Calculated properties

Compound	Space group	System	Method	Remark	Result	expt.
PbCdSTe	Pmmn	-	PET-OMAD-S (machine-learned potential)	-	lowest zone-center optical phonon frequency (negative if imaginary) 34.29 1/cm	-
6H-carborundum	P6₃mc	initially P63mc	r2SCAN meta-GGA	-	V/N 10 Å^3/atom	volume = 10.36 Å³/atom (6-layer polytype, diffraction)
discandium carbide	P3̄m1	-	DFT (PBEsol)	-	V/N 18 Å^3/atom	-
strontium aluminum niobate	P4/mmm	-	PW91	-	hole effective mass mh* harmonically averaged over directions 1.255 m0	-
Al6P3As2Sb	P3m1	-	rSCAN	-	E_form -0.6 eV per atom	-
NbWC2	Pmm2	-	DFT (PBEsol)	-	density of states within about 0.2 eV of the Fermi energy 0.619 states/eV per atom; mean carrier speed at the Fermi energy 3.643 10⁵ m/s	-
copper diarsenate	C2	+2% (100) biaxial strain, out-of-plane dimension fixed	DFT (PBE)	not the ground state; doubtful	strain energy 6.394 meV/atom	-
silver sulfoiodide	R32	-	HSE06@PBE	-	theoretical Eg^dir 1.863 eV	Ag3SI (α, Im-3m): optical gap = 1.47 eV (298 K, quenched, photoacoustic spectroscopy)
Hg₃SeTe₂	Imm2	-	DFT (PBEsol)	-	V/N 33 Å^3/atom	-
ScMn5Sn2C2	I4/mmm	+0.75% biaxial strain in the (110) plane	DFT (PBE)	doubtful	density of states within about 0.2 eV of the Fermi energy 0.797 states/eV per atom	-
wurtzite lithium chloride	-	(0001) in-plane biaxial strain of -1.6%	DFT (PBEsol)	without LO-TO splitting	highest Γ-point phonon frequency 395 1/cm	LiCl (Fm-3m): highest zone-centre phonon = 201 cm⁻¹ (film, far-infrared transmission)
ordered Ge₀.₅Si₀.₅O₂	P2₁	uniaxial strain ∥ [100]: +3%	PBE+D3(BJ)	-	conduction-band effective mass 0.61 m0	-
silver monoiodide	Fm3̄m	-	PBE+D3(BJ)	-	relative energy E_rel (reference: P4/nmm structure) 9.23 meV/atom	-
Mn₃ZnTe₄	P4̄3m	-	PET-OMat-S (machine-learned potential)	without LO-TO splitting	highest Γ-point phonon frequency 186 1/cm	-
TaSTe	P6̄m2	-	PBE+D3(BJ)	-	E_form -0.7 eV per atom	-
boron nitride	-	free-standing 2D crystal, biaxial in-plane strain ε = +1.6%	PET-OMat-S+D3(BJ) (machine-learned potential)	-	strain energy 14.65 meV/atom; mean normal membrane stress (tension positive) 5.183 N/m	-
Hf₃Co₅B₂	P4/mbm	-	DFT (PBE)	-	E_form -0.6 eV per atom	-
CsTlPb2F6	R3	-	PBE0@PBE	-	theoretical Eg^dir 5.835 eV	-
zincblende Si₀.₅Ge₀.₅	-	shear strain of +1.8% between the [110] and [001] directions	GFN1-xTB (tight binding)	-	strain energy 1.200 meV/atom; shear stress 0.876 GPa	-
RuCoTiSi₆	I4mm	-	DFT (PBE)	doubtful: it includes the strain energy of another functional's geometry	E_form -0.3 eV per atom	-
HfWN₂	P6̄	(0001) in-plane biaxial strain of -1.5%	PET-OMat-S (machine-learned potential)	-	V/N 11 Å^3/atom	-
PbAs₂O₆	P3̄1m	-	DFT (PBE)	-	V/N 13 Å^3/atom	-
ordered AlP₀.₅As₀.₅	R3m	(0001) in-plane biaxial strain of +2%	PET-MAD-S 1.6 (machine-learned potential)	-	V/N 22 Å^3/atom	-
Ga2Al2P3As	Amm2	-	DFT (PBE)	-	V/N 22 Å^3/atom	-